First-principles data

Al₄CuPt₃ (Pmmm) by MS2 -> average DOS within approximately ±0.2 eV of the Fermi level 0.276 states/eV per atom
S₂Sc₃Si (Immm), +0.5% isotropic strain within the (001) plane by HSE06 hybrid DFT -> volume per atom 19 Å^3/atom
tantalum monophosphide (I4₁md), uniaxially strained by -0.8% along [110] by DFT-LDA -> strain energy per atom 1.456 meV/atom, axial stress under uniaxial loading (tensile positive) -3.668 GPa
vanadium monophosphide (I4₁md) by PET-OMAD-S (machine-learned potential) -> bulk elastic modulus 183 GPa
Ga₂HfZn (P4/mmm) by MACE-MPA-0 (machine-learned potential) -> lowest optical phonon frequency at Γ (imaginary shown as negative) 105.6 cm⁻¹
Ta5Pd2 (I4/mmm) by PET-OMat-S (machine-learned potential) -> enthalpy of formation -0.2 eV per atom
In₂Ni₃PtZr₂ (P4̄m2) by DFT (PBEsol) (remark: without LO-TO splitting) -> highest phonon wavenumber at q = 0 (without LO–TO splitting) 206 cm⁻¹
CoTi₇ (Pm3̄) by mBEEF -> average DOS within approximately ±0.2 eV of the Fermi level 1.806 states/eV per atom
C3H3BrO2 (Cmc21), at 4 GPa by r²SCAN+rVV10 -> reciprocal of the direction-averaged inverse hole effective mass 2.969 m_0, median photon energy of the optical transitions 8.735 eV
Cr₅CuSe₈ (F4̄3m), +2.4% biaxial strain in (001), no Poisson relaxation by WC -> average DOS within approximately ±0.4 eV of the Fermi level 0.322 states/eV per atom, near-EF spin polarization 90.18 %, maximum local spin moment 3.552 μ_B
WTiSSe3 (C2/m), at 0.5 GPa by r²SCAN+D3(BJ) -> calculated energy band gap 0.0 eV
RbAs4N3O6 (P6/mmm) by rev-vdW-DF2 (remark: without LO-TO splitting) -> highest phonon wavenumber at q = 0 (without LO–TO splitting) 2117 cm⁻¹
GeLaMn (Pmmn), all spins aligned parallel by AM05 -> average DOS within approximately ±0.4 eV of the Fermi level 0.960 states/eV per atom, near-EF spin polarization -41.66 %, maximum local spin moment 1.965 μ_B [experiment: GeLaMn (P4/nmm): ordered moment = 2.41 μB (for Mn, 280 K, neutron powder diffraction)]
MgZn₂ (C2/c), +0.5% isotropic strain within the (001) plane by DFT-LDA -> average DOS within approximately ±0.2 eV of the Fermi level 0.264 states/eV per atom
CoCu₁₀Ru (Pm) by HSE06 hybrid DFT -> average DOS within approximately ±0.4 eV of the Fermi level 0.300 states/eV per atom, near-EF spin polarization -7.25 %
AuCu₄NiSn₂ (Amm2) by SevenNet-0 (machine-learned potential) (remark: without LO-TO splitting) -> highest phonon wavenumber at q = 0 (without LO–TO splitting) 203 cm⁻¹
Ge₄Mg₄SSe₄Te₃ (P1) by TASK -> calculated minimum direct band gap 2.094 eV
B₂IrPdSc (I4̄m2) by DFT (PBEsol) -> enthalpy of formation -0.6 eV per atom
Au₃Ca₂In₂Pd (P3m1) by HSEsol+SOC -> average DOS within approximately ±0.2 eV of the Fermi level 0.386 states/eV per atom
HgPb₂S₅Sn₂ (Cm) by DFT (PBEsol) -> enthalpy of formation -0.4 eV per atom
Ti4MoAl3 (P4/mmm) by r²SCAN-L -> enthalpy of formation -0.3 eV per atom
Hf₂Se₃SnTe₃ (P3m1) by r²SCAN+rVV10 -> calculated energy band gap 0.0 eV
IrCo4Ag (P3m1) by MACE-MPA-0 (machine-learned potential) -> G_VRH 73.84 GPa, VRH Young's modulus 196.7 GPa, c11 353.4 GPa, c12 171.2 GPa, c13 105.5 GPa, c33 303.9 GPa
Sc2In3YN6 (P3m1) by SevenNet-l3i5 (machine-learned potential) -> G_VRH 87.61 GPa, VRH Young's modulus 225.2 GPa, c11 308.7 GPa, c12 122.0 GPa, c13 104.0 GPa, c33 295.3 GPa